Within CHGNet 0.3.0 (machine-learned potential), wurtzite boron arsenide (uniaxially strained by -1.5% along [0001]) is found to have a volume of 14.0 Å³ per atom. Experimentally, unstrained BAs (F-43m) has a volume of 13.63 Å³/atom (diffraction).

Cs3Ag2Cl2Br3 (I4/mmm) was studied in rev-vdW-DF2, where its volume equals 37.4 Å³ per atom.

Cu4Al (C2/m) was studied in EAM (force field), where its volume equals 12.9 Å³ per atom.

Ca2AgAuO4 (C2/m) was studied in CAM-B3LYP, where its volume equals 13.9 Å³ per atom.

Ti3MoAl4 (C2/m) was studied in HSE06 hybrid DFT, where its volume equals 15.6 Å³ per atom.

TaZr2 (P6/mmm) was studied in r2SCAN meta-GGA, where its volume equals 20.9 Å³ per atom.

NaGaSe2 (I-42d) was studied in HSE06 hybrid DFT, where its volume equals 26.7 Å³ per atom.

CuAu-type In0.5Ga0.5As (uniaxially strained by +3% along [001]) was studied in r2SCAN meta-GGA, where its volume equals 25.8 Å³ per atom.